formula, space group, system, measured, functional, remark, result
PbGe, F-43m, "(110) surface, 6.8 Å film", -, PET-OMat-S (machine-learned potential), -, surface formation energy 0.4 J/m²
orthorhombic ordered InSnO3I0.5Br0.5, "Fmmm, no. 69", -, -, GGA-PBE, -, alloy formation enthalpy from the Pmmm parent compounds InSnO3Br and InSnO3I 5.658 meV atom⁻¹
Ga4AlSb5, R3m, -, -, SevenNet-l3i5+D3(BJ) (machine-learned potential), -, average volume per atom 28 Å³/atom
Nb6AlGa, Pm-3, -, -, LDA, -, "near-Fermi-level density of states (DOS, window half-width ≈ 0.4 eV) 1.232 states/eV per atom; alloy formation enthalpy from the Pm-3n parent compounds Nb3Al and Nb3Ga -3.113 meV atom⁻¹"
TiSn2S6, C2/m, -, -, GLLB-SC, -, calculated minimum direct band gap 1.093 eV
B2 ScAg, "Pm-3m, no. 221", -, -, r2SCAN+rVV10, -, "near-Fermi-level density of states (DOS, window half-width ≈ 0.2 eV) 0.689 states/eV per atom; mean Fermi velocity ⟨vF⟩ 5.385 10⁵ m/s"
CeIr2, Fd-3m, "Fe substituting for Ir, 1 in 16", -, GGA-PBE, -, a 7.605 Å; mean distance between the dopant and its 6 nearest neighbours 2.601 Å; volumetric strain based on volume per atom -0.740 %
hexagonal ordered Si0.5Sn0.5, "P6_3/mmc, no. 194", "(0001) surface plane, H-terminated 20.7 Å slab", -, GGA-PBEsol, -, ionization energy 4.5 eV
1T-platinum diselenide, -, -, "a = 3.73, c = 5.07 Å (CdI2 type, X-ray diffraction), density 9.53 g/cm³", PBE+D3(BJ), -, a 3.773 Å; lattice parameter c 4.810 Å; density ρ 9.886 g cm⁻³; ⟨dNN⟩ 2.526 Å; average interlayer spacing 4.810 Å
YSi2, P6/mmm, "neutral Y vacancy, 24-atom cell", -, GGA-PBEsol, -, "near-Fermi-level density of states (DOS, window half-width ≈ 0.4 eV) 0.515 states/eV per atom"
cubic CaMgFeH6, "F-43m, no. 216", "In replacing Fe, substituted fraction x = 1/4", -, mBJ, doubtful, net spin magnetic moment per cell 0.993 Bohr magnetons; largest on-site spin moment 0.256 Bohr magnetons
rhombohedral ordered PbSe0.5Te0.5, "R-3m, no. 166", "(11-20) surface plane, 8.9 Å thick film", -, LDA, -, surface formation energy 0.5 J/m²
monoclinic Ga4Al2P5N, "C2, no. 5", -, -, GGA-PBEsol, doubtful, mean high-frequency relative permittivity 10.07; isotropically averaged refractive index n(λ → ∞) 3.174
monoclinic Pd3Ni5, "Pm, no. 6", "Co replacing Pd (next to 4 Ni and 8 Pd), with 16.7% cobalt", -, AM05, -, "near-Fermi-level density of states (DOS, window half-width ≈ 0.4 eV) 1.587 states/eV per atom; spin polarization near the Fermi level -67.69 %; net spin magnetic moment per cell 10.1 Bohr magnetons; largest on-site spin moment 1.898 Bohr magnetons"
zinc-blende GaAs, F-43m, -, volume 22.59 Å³/atom (diffraction), GGA-PBEsol, -, average volume per atom 23 Å³/atom
silicon-I, -, "(111) surface plane, H-terminated 9.4 Å slab", -, GGA-PBEsol, -, electron affinity 3.8 eV
body-centered cubic niobium, -, "(111) surface plane, 3.8 Å thick film", -, GGA-PBEsol, -, "near-Fermi-level density of states (DOS, window half-width ≈ 0.2 eV) 1.169 states/eV per atom"
orthorhombic Fe6Co3PdNi2, "Cmmm, no. 65", -, -, LDA, doubtful: it includes the strain energy of another functional's geometry, E_form 0.1 eV atom⁻¹
TiMoC, I-4m2, "(100) surface, 4.2 Å film", -, GGA-PBEsol, -, E_vac − EF 4.0 eV
monoclinic ordered LiTa0.5Nb0.5N2, "C2/m, no. 12", "(010) surface plane, 4.6 Å thick film", -, MACE-MPA-0 (machine-learned potential), -, surface formation energy 2.0 J/m²
rhombohedral CdZn5O6, "R3, no. 146", -, -, HSE06@PBE, -, calculated max. energy gap near EF 2.196 eV; calculated E_gap (HOMO-LUMO) 2.196 eV
GaN, -, "(110) film, about 11 Å thick, with Al for the outermost Ga", -, GGA-PBEsol, -, calculated minimum direct band gap 1.856 eV
Sc2Se2Te, R-3m, "sheet, 3 layers", -, HSE, -, ionization energy 6.2 eV
rhombohedral Al2Se3 (aluminum selenide), "R3, no. 146", "As replacing Se (site 2 of 4), substituted fraction x = 1/24", "undoped Al2Se3 (wurtzite, P63mc): band gap 3.1 eV (298 K)", HSE06+D3(BJ), -, calculated max. energy gap near EF 1.819 eV; calculated E_gap (HOMO-LUMO) 0.250 eV; net spin magnetic moment per cell 1 Bohr magnetons; largest on-site spin moment 0.091 Bohr magnetons
hexagonal BaSi2 (barium disilicide), "P6/mmm, no. 191", -, volume 26.87 Å³/atom (diffraction), LDA, -, average volume per atom 24 Å³/atom
vacancy-ordered double perovskite cesium tin(IV) iodide, -, "(111) surface plane, 20.9 Å thick film", -, GGA-PBEsol, doubtful: it includes the strain energy of another functional's geometry, surface formation energy 0.1 J/m²
In3Al2P5, Cm, -, "In3Al2P5 (alloy, P63mc): band gap 2.23 eV (nanostructure, 300 K, photoluminescence)", PBE+D3(BJ), -, calculated Eg 1.2 eV
monoclinic Li2LuBiS4, "C2/m, no. 12", -, -, PET-MAD-S 1.6 (machine-learned potential), -, lowest zone-center optical phonon frequency (negative if imaginary) 61.30 cm-1
monoclinic ordered W0.8Mo0.2, "C2/m, no. 12", -, -, optB88-vdW, -, "near-Fermi-level density of states (DOS, window half-width ≈ 0.2 eV) 0.502 states/eV per atom"
Ge2PbC3, -, "In substituting for Ge (4-fold site) in a sheet, under +1.2% of biaxial strain in its plane, 12.5% In", -, GGA-PBEsol, -, vertical height h between the lowest and highest atoms 7.835 Å; mean distance between the dopant and its 4 nearest neighbours 2.099 Å; relative change in area per atom 0.000 %
orthorhombic FeAsCl, "Pmn2_1, no. 31", "(010) surface plane, 17.2 Å thick film", -, GGA-PBE, doubtful, electron affinity 4.6 eV
monoclinic ordered Sn0.5Ge0.5Te0.75Se0.25, "Cm, no. 8", -, -, PET-OMat-S (machine-learned potential), -, shear modulus (VRH average) 16.33 GPa; aggregate Young's modulus Y (VRH) 41.07 GPa; max. Γ phonon freq. (computed cell) 168.2 cm-1; alloy formation enthalpy from the Pm parent compounds SnGeTe2 and SnGeSe2 3.015 meV atom⁻¹; VRH Poisson's ratio 0.258; vL (polycrystal) 2.943 km/s